1. orthorhombic Al$_2$PAs (Pmn2$_1$), -1.2% uniaxial deformation along [010]: DFT (PBEsol) lowest zone-center optical phonon frequency (negative if imaginary) 63.97 cm-1, orientationally averaged electronic relative permittivity ε$_r$,∞ 8.985, isotropically averaged refractive index n(λ → ∞) 2.998
2. high-temperature hexagonal Al$_2$BaO$_4$, +2.4% (0001) biaxial strain: DFT (PBEsol) mean atomic volume 15.4 Å³ per atom; vs experiment: unstrained Al2BaO4 (P6322): volume = 14.82 Å³/atom (diffraction)